Computed values

KNaLaNbO5 [P4/nmm] by SevenNet-l3i5+D3(BJ) (machine-learned potential) => E_form -2.72 eV per atom
Y2NBr3 [C2/m] by DFT (PBEsol) => E_form -2.03 eV per atom
orthorhombic Sc₇Co₂S₂ [Imm2, orthorhombic] by r2SCAN meta-GGA => E_form -0.90 eV per atom
Ti2PdS6 [P-1], sheet, 1 layer by MS-B86bl (remark: doubtful: it includes the strain energy of another functional's geometry) => E_form -0.84 eV per atom
MgZn2SSe2 [P3m1] by r2SCAN meta-GGA => E_form -1.07 eV per atom
LaNiGe3 [I4mm] by PET-OMat-S (machine-learned potential) => E_form -0.63 eV per atom
orthorhombic RuCo₄Si₅ [Cmmm, orthorhombic] by DFT (PBEsol) => E_form -0.54 eV per atom
monoclinic Na₂MgZrSe₄ [P2/m, monoclinic] by MACE-MPA-0 (machine-learned potential) => E_form -1.29 eV per atom
TiVMo2N4 [P3m1] by r2SCAN meta-GGA => E_form -0.97 eV per atom
HfMoN2 [Pnma] by BLYP (remark: doubtful: it includes the strain energy of another functional's geometry) => E_form -1.21 eV per atom
monoclinic LiCrBr₄ [P2/m, monoclinic], 2D sheet, 1 layer by rVV10 => E_form -1.22 eV per atom
rhombohedral NaLiPbGeCl₆ [R3, rhombohedral] by DFT (PBEsol) => E_form -1.32 eV per atom
hexagonal GdCuGe [P6₃/mmc, hexagonal] by r2SCAN meta-GGA => E_form -0.72 eV per atom
tetragonal Co₅GeSi₄ [P4/m, tetragonal] by BLYP (remark: doubtful: it includes the strain energy of another functional's geometry) => E_form 0.05 eV per atom
HfTi3O8 [Immm] by DFT (PBEsol) => E_form -3.19 eV per atom
monoclinic Mg₃Zn₃S₅Se [Cm, monoclinic] by DFT (PBEsol) => E_form -1.09 eV per atom
trigonal CeTi₂O₆ [P3̄1m, trigonal] by DFT (PBEsol) => E_form -3.21 eV per atom [experiment: CeTi2O6 (C2/m): formation enthalpy -2949 kJ/mol, or -3.396 eV/atom (298 K, oxide melt drop solution calorimetry)]
MoRu3Ge4 [R3] by r2SCAN meta-GGA => E_form -0.19 eV per atom
orthorhombic CaYPt₂ [Amm2, orthorhombic] by HSE06 hybrid DFT (remark: doubtful: it includes the strain energy of another functional's geometry) => E_form -1.16 eV per atom
orthorhombic UTcC₂ [Pnma, orthorhombic] by HSE06 hybrid DFT (remark: doubtful: it includes the strain energy of another functional's geometry) => E_form -0.30 eV per atom
CdHg2Se2Te [Cmc21] by r2SCAN meta-GGA => E_form -0.37 eV per atom
SrSiO3 [Pna21] by DFT (PBEsol) => E_form -3.03 eV per atom [experiment: SrSiO3 (C2/c): formation enthalpy -390.09 kcal/mol, or -3.3832 eV/atom (298 K)]
Na2PbGeCl6 [R3] by vdW-DF3-opt2 => E_form -1.47 eV per atom
hexagonal Na₃Ca₃Sb₂Bi [P6̄2m, hexagonal] by PET-OMAD-S+D3(BJ) (machine-learned potential) => E_form -0.81 eV per atom
hexagonal Ru₅Ni₃ [P6̄m2, hexagonal] by r2SCAN+rVV10 (remark: doubtful: it includes the strain energy of another functional's geometry) => E_form 0.14 eV per atom
cubic PtSbAs [P2₁3, cubic] by DFT-LDA (remark: doubtful: it includes the strain energy of another functional's geometry) => E_form -0.52 eV per atom
tetragonal CuNi₅Sb₂ [I4/mmm, tetragonal] by RPA@r2SCAN => E_form -0.11 eV per atom
triclinic Pd₂CoNiSb₈ [P1̄, triclinic] by r2SCAN meta-GGA => E_form -0.21 eV per atom
tetragonal Zr₂TiO₆ [P4₂/mnm, tetragonal] by DFT-LDA (remark: doubtful: it includes the strain energy of another functional's geometry) => E_form -3.60 eV per atom
In3Ti2SnO6 [C2/m] by r2SCAN meta-GGA => E_form -1.63 eV per atom
hexagonal SrZnOTe [P6₃mc, hexagonal] by N12 (remark: doubtful: it includes the strain energy of another functional's geometry) => E_form -1.54 eV per atom
monoclinic Tl₄Ga₄S₆TeSe [Cm, monoclinic] by r2SCAN meta-GGA => E_form -0.40 eV per atom